crystal & space group & experiment & theory & result \\
\hline
hexagonal TlNiF$_3$ & P6$_3$/mmc & - & hybrid DFT (HSE06) & computed smallest direct gap 5.09 eV; computed E$_g$^SOC 5.02 eV \\
Ba$_3$GaO$_4$F & I4/mcm & - & hybrid DFT (HSE06) & computed smallest direct gap 5.77 eV; computed E$_g$^SOC 5.67 eV \\
PaNF & R$\bar{3}$m & - & hybrid DFT (HSE06) & computed smallest direct gap 0.65 eV \\
Ag$_2$GeTeS$_2$ & Imm2 & - & hybrid DFT (HSE06) & computed smallest direct gap 0.98 eV; computed E$_g$^SOC 0.96 eV; computed SOC-corrected minimum direct gap 0.96 eV \\
VPS$_4$ & P$\bar{1}$ & - & hybrid DFT (HSE06) & computed smallest direct gap 2.43 eV \\
TlYBr4 & C2/m & - & r2SCAN+rVV10 & computed smallest direct gap 3.07 eV; computed E$_g$^SOC 2.90 eV \\
Zn$_2$Ni$_3$O$_8$ & P6$_3$mc & - & hybrid DFT (HSE06) & computed smallest direct gap 1.97 eV; computed E$_g$^SOC 1.83 eV \\
LiY(BH$_4$)$_4$ & P$\bar{4}$2m & - & GW (G0W0 from r2SCAN) & computed smallest direct gap 9.34 eV; Z$_{VBM}$ 0.81; spectral weight of the quasiparticle peak at the CBM 0.84; computed E$_g$^SOC 9.03 eV; computed SOC-corrected minimum direct gap 9.32 eV \\
Rb$_2$NaMgBr$_5$ & Cmc2$_1$ & - & r2SCAN+rVV10 & computed smallest direct gap 4.25 eV \\
K$_2$Te$_2$O$_7$ & Imma & - & hybrid DFT (HSE06) & computed smallest direct gap 2.45 eV; computed E$_g$^SOC 2.28 eV; computed SOC-corrected minimum direct gap 2.46 eV \\
Ag$_2$Ta$_4$O$_{11}$ & R$\bar{3}$c & band gap 3.9 eV (powder) & hybrid DFT (HSE06) & computed smallest direct gap 4.20 eV; computed E$_g$^SOC 4.10 eV; computed SOC-corrected minimum direct gap 4.15 eV \\
InSnBr$_2$F & P2$_1$/m & - & hybrid DFT (HSE06) & computed smallest direct gap 2.89 eV; computed E$_g$^SOC 2.71 eV; computed SOC-corrected minimum direct gap 2.86 eV \\
C14H8N2O8 & Aea2 & - & r2SCAN+rVV10 & computed smallest direct gap 3.19 eV \\
Ca$_2$MnNpO$_6$ & R$\bar{3}$ & - & r2SCAN+U & computed smallest direct gap 1.34 eV; computed E$_g$^SOC 1.18 eV \\
KGaUBr6 & P-31c & - & r2SCAN+U & computed smallest direct gap 1.50 eV; computed E$_g$^SOC 1.26 eV \\
VTe$_2$ & R$\bar{3}$m & - & hybrid DFT (HSE06) & computed smallest direct gap 0.92 eV \\
Ac$_2$Te$_2$S & Cmc2$_1$ & - & r2SCAN+rVV10 & computed smallest direct gap 1.76 eV; computed E$_g$^SOC 1.61 eV \\
Sr$_3$NiRu$_2$O$_9$ & P$\bar{3}$m1 & - & r2SCAN+U & computed smallest direct gap 1.20 eV \\
BaLaAgSe2S & Cmcm & - & hybrid DFT (HSE06) & computed smallest direct gap 2.70 eV; computed E$_g$^SOC 2.24 eV \\
RbCoRhSe$_3$ & P2$_1$/m & - & hybrid DFT (HSE06) & computed smallest direct gap 1.96 eV \\
cotunnite-type SrH$_2$ & - & - & GW (G0W0 from r2SCAN) & computed smallest direct gap 6.12 eV; Z$_{VBM}$ 0.78; spectral weight of the quasiparticle peak at the CBM 0.82; computed E$_g$^SOC 5.36 eV; computed SOC-corrected minimum direct gap 6.12 eV \\
ordered Cs$_{0.5}$K$_{1.5}$CuP & Pm & - & hybrid DFT (HSE06) & computed smallest direct gap 1.66 eV; computed E$_g$^SOC 1.66 eV \\
SrFeAlO4 & I-4 & - & hybrid DFT (HSE06) & computed smallest direct gap 4.34 eV \\
KAgFe$_2$I$_8$ & P$\bar{3}$ & - & r2SCAN+U+rVV10 & computed smallest direct gap 1.16 eV; computed E$_g$^SOC 1.08 eV \\